DFT results

## Cs$_2$Se$_3$ (space group No. 36)
r²SCAN results
V/N: 39.1 A^3/atom
observed: volume 37.86 Å³/atom (diffraction)

## (311)-oriented L12 Pt$_3$Ag surface, 4.8 Å film
r2SCAN+SOC results
E$_{vac}$ − E$_F$: 5.35 eV